Calculated properties

According to BLYP, tetragonal RuNi (space group No. 123) has a density of states N(E) averaged over approximately E_F ± 0.2 eV of 1.418 states/eV per atom and an average electron speed at the Fermi level of 3.643 10⁵ m/s.
According to PBE, the (100) tetragonal LaCo2GeSi surface (space group No. 107) (d_slab = 4.0 Å) has a density of states N(E) averaged over approximately E_F ± 0.2 eV of 0.911 states/eV per atom.
At the r2SCAN level, the (101) C16 Zr2Fe surface (d_slab = 6.3 Å) shows a density of states N(E) averaged over approximately E_F ± 0.2 eV of 1.206 states/eV per atom.
At the PBEsol level, trigonal CoIr2 (space group No. 164) shows a density of states N(E) averaged over approximately E_F ± 0.2 eV of 1.087 states/eV per atom, an average electron speed at the Fermi level of 4.595 10⁵ m/s, a spin polarization near E_F of -15.88 % and a maximum site-projected spin moment of 1.400 μ_B.
At the PBEsol level, B11 TiCu shows a density of states N(E) averaged over approximately E_F ± 0.2 eV of 0.596 states/eV per atom and an average electron speed at the Fermi level of 3.992 10⁵ m/s.
At the r2SCAN level, Si3C2Ge (space group I-4m2) shows a density of states N(E) averaged over approximately E_F ± 0.2 eV of 0.190 states/eV per atom.
According to PBE, the (001) surface of fcc Ir (space group Fm-3m) (3.8 Å film) has a density of states N(E) averaged over approximately E_F ± 0.2 eV of 1.784 states/eV per atom.
At the r2SCAN level, VSb2 (space group I4/mcm) shows a density of states N(E) averaged over approximately E_F ± 0.2 eV of 0.689 states/eV per atom.
At the PBEsol level, the (001) orthorhombic CaBi2 surface (space group No. 63) (d_slab = 4.5 Å) (remark: doubtful) shows a density of states N(E) averaged over approximately E_F ± 0.2 eV of 0.793 states/eV per atom.
At the PBEsol level, the (11-20) A7 antimony surface (d_slab = 8.7 Å) (remark: doubtful) shows a density of states N(E) averaged over approximately E_F ± 0.2 eV of 0.200 states/eV per atom.
At the PBE level, B19 TiAu martensite shows a density of states N(E) averaged over approximately E_F ± 0.2 eV of 0.938 states/eV per atom, an average electron speed at the Fermi level of 3.203 10⁵ m/s, a spin polarization near E_F of 8.77 % and a maximum site-projected spin moment of 0.534 μ_B. When TiAu (Pmma) is measured, the ordered moment is 0.15 μB (orthorhombic Pmma, for Ti, neutron diffraction).
At the PBEsol level, the (110) orthorhombic TiGeSi surface (space group No. 22) (d_slab = 8.5 Å) shows a density of states N(E) averaged over approximately E_F ± 0.2 eV of 0.569 states/eV per atom.
According to PBEsol, the (11-20) trigonal W2CO surface (space group No. 156) (d_slab = 8.8 Å) has a density of states N(E) averaged over approximately E_F ± 0.2 eV of 0.348 states/eV per atom.
At the r2SCAN level, the (110) tetragonal iron monoboride surface (space group No. 141) (d_slab = 6.2 Å) shows a density of states N(E) averaged over approximately E_F ± 0.2 eV of 0.502 states/eV per atom, a spin polarization near E_F of -41.50 % and a maximum site-projected spin moment of 2.190 μ_B.
At the PBEsol level, the (100) surface of CoNiSi2 (space group P21) (13.2 Å film) shows a density of states N(E) averaged over approximately E_F ± 0.2 eV of 0.343 states/eV per atom.
At the PBEsol level, the (110) tungsten surface (d_slab = 20.1 Å) shows a density of states N(E) averaged over approximately E_F ± 0.2 eV of 0.578 states/eV per atom.
According to PBEsol, the (100) surface of LaIr2Si2 (space group I4/mmm) (6.2 Å film) has a density of states N(E) averaged over approximately E_F ± 0.2 eV of 0.624 states/eV per atom.
At the AM05 level, body-centered tetragonal tin (space group No. 139) shows a density of states N(E) averaged over approximately E_F ± 0.2 eV of 0.535 states/eV per atom and an average electron speed at the Fermi level of 15.03 10⁵ m/s.
At the WC level, rock-salt hafnium nitride (space group No. 225) shows a density of states N(E) averaged over approximately E_F ± 0.2 eV of 0.291 states/eV per atom and an average electron speed at the Fermi level of 11.35 10⁵ m/s.
At the PBE level, the (11-20) hexagonal CoCu surface (space group No. 187) (d_slab = 5.0 Å) shows a density of states N(E) averaged over approximately E_F ± 0.2 eV of 1.048 states/eV per atom, a spin polarization near E_F of -67.70 % and a maximum site-projected spin moment of 1.877 μ_B.
According to PBEsol, the (110) tetragonal LiTiO2 surface (space group No. 123) (d_slab = 6.3 Å) has a density of states N(E) averaged over approximately E_F ± 0.2 eV of 0.238 states/eV per atom.
At the PBEsol level, the (001) surface of Co (space group Fm-3m) (5.2 Å film) shows a density of states N(E) averaged over approximately E_F ± 0.2 eV of 1.481 states/eV per atom, a spin polarization near E_F of -78.69 % and a maximum site-projected spin moment of 1.915 μ_B.
According to PBEsol, the (11-20) trigonal praseodymium oxyselenide surface (space group No. 164) (d_slab = 3.9 Å) has a density of states N(E) averaged over approximately E_F ± 0.2 eV of 2.490 states/eV per atom, a spin polarization near E_F of 100 % and a maximum site-projected spin moment of 1.813 μ_B.
At the PBEsol level, the (11-20) hexagonal HfWN2 surface (space group No. 187) (d_slab = 4.4 Å) shows a density of states N(E) averaged over approximately E_F ± 0.2 eV of 0.778 states/eV per atom.